Calculations on In7GaSe4S4 (P3m1) (at 1 GPa) with rev-vdW-DF2 yield a theoretical lowest direct band-gap energy E$_{dir}$ of 0.430 eV.
With DFT (r2SCAN), we obtain for AlAgSiSe$_{4}$ (No. 82) a theoretical lowest direct band-gap energy E$_{dir}$ of 2.715 eV.
Calculations on ULa$_{6}$O$_{12}$ (No. 148) (+1% biaxial strain in the (0001) plane) with hybrid DFT (HSE06) yield a theoretical lowest direct band-gap energy E$_{dir}$ of 3.749 eV and a hole conductivity effective mass (directional harmonic mean) of 3.134 mₑ.
Calculations on HgAg$_{2}$GeSe$_{3}$Te (No. 8) with HSEsol yield a theoretical lowest direct band-gap energy E$_{dir}$ of 0.269 eV.
Calculations on GaZnAgS$_{3}$ (No. 8) (-2% biaxial strain in the (001) plane) with hybrid DFT (HSE06) yield a theoretical lowest direct band-gap energy E$_{dir}$ of 2.037 eV and a hole conductivity effective mass (directional harmonic mean) of 0.987 mₑ.
With DFT (r2SCAN), we obtain for SnZnAg$_{2}$STe$_{3}$ (No. 8) (remark: doubtful: the gap is so narrow that the bands may be crossed or inverted) a theoretical lowest direct band-gap energy E$_{dir}$ of 0.079 eV.
With QSGW, we obtain for CaSnC2O6 (R-3) (-1.5% biaxial strain in the (0001) plane) a theoretical lowest direct band-gap energy E$_{dir}$ of 6.526 eV.
Calculations on CdKCO$_{3}$F (No. 187) (at 1.5 GPa) with HSE06@PBE yield a theoretical lowest direct band-gap energy E$_{dir}$ of 3.871 eV. Experimentally, CdKCO3F (P-6m2) at ambient pressure has an optical gap of 5.11 eV (powder, diffuse reflectance).
Calculations on PtSCl$_{2}$ (No. 2) (+2.4% biaxial strain in the (100) plane, other dimensions held) with GLLB-SC yield a theoretical lowest direct band-gap energy E$_{dir}$ of 3.153 eV.
With hybrid DFT (HSE06), we obtain for Mg5ZnSe3Te3 (P3m1) (+1.5% biaxial strain in the (11-20) plane) a theoretical lowest direct band-gap energy E$_{dir}$ of 2.344 eV, a hole conductivity effective mass (directional harmonic mean) of 0.388 mₑ, an energy relative to the unstrained structure of 2.833 meV atom⁻¹ and a mean in-plane stress (negative in compression) of 1.070 GPa.
Calculations on HfIn$_{2}$Br$_{2}$I$_{4}$ (No. 12) (+3% biaxial strain in the (100) plane) with HSE12s yield a theoretical lowest direct band-gap energy E$_{dir}$ of 2.973 eV.
With DFT (r2SCAN), we obtain for Pb4Cd2TeSSe4 (#5) ((100) plane strained biaxially by +1.6%, remaining dimensions unchanged) a theoretical lowest direct band-gap energy E$_{dir}$ of 0.972 eV.
With TASK, we obtain for Mg2Cd3S3Se2 (Imm2) (-1% uniaxial strain along [001]) a theoretical lowest direct band-gap energy E$_{dir}$ of 2.961 eV.
Calculations on COS (No. 160) (at 3 GPa) with HSE06+D3 yield a theoretical lowest direct band-gap energy E$_{dir}$ of 5.856 eV.
Calculations on InGaMgO4 (R3m) (+1.6% biaxial strain in the (0001) plane, other dimensions held) with revTPSS yield a theoretical lowest direct band-gap energy E$_{dir}$ of 2.001 eV.
With r²SCAN+rVV10, we obtain for C8H18N2Se4 (C2/m) (on the lattice of C8H18N2S4) a theoretical lowest direct band-gap energy E$_{dir}$ of 1.791 eV.
Calculations on W$_{4}$SeTe$_{7}$ (No. 6) (+2.4% uniaxial strain along [100], other dimensions held) with TASK yield a theoretical lowest direct band-gap energy E$_{dir}$ of 0.898 eV.
Calculations on AgGeSeF (P4/nmm) with hybrid DFT (HSE06) yield a theoretical lowest direct band-gap energy E$_{dir}$ of 2.159 eV.
Calculations on VCsCl$_{6}$ (No. 216) with GW (G₀W₀@r²SCAN) yield a theoretical lowest direct band-gap energy E$_{dir}$ of 3.508 eV.
With DD-RSH-CAM, we obtain for CaHfPb2O6 (F-43m) a theoretical lowest direct band-gap energy E$_{dir}$ of 5.165 eV and a median of the optical transition energies of 9.110 eV.
With r²SCAN+rVV10, we obtain for WOBr$_{4}$ (No. 79) a theoretical lowest direct band-gap energy E$_{dir}$ of 1.272 eV.
With GW (G₀W₀@r²SCAN), we obtain for Na$_{2}$SeS (No. 186) (+1.6% biaxial strain in the (10-10) plane) a theoretical lowest direct band-gap energy E$_{dir}$ of 2.685 eV.
With DD-r²SCANH, we obtain for TaYN$_{2}$O (No. 154) a theoretical lowest direct band-gap energy E$_{dir}$ of 2.949 eV. As measured, TaYN2O (alloy, Pnma) has a band gap of 2.1 eV (diffuse reflectance).
With MS1, we obtain for C$_{18}$H$_{4}$I$_{4}$N$_{4}$S$_{4}$ (No. 2) a theoretical lowest direct band-gap energy E$_{dir}$ of 1.757 eV.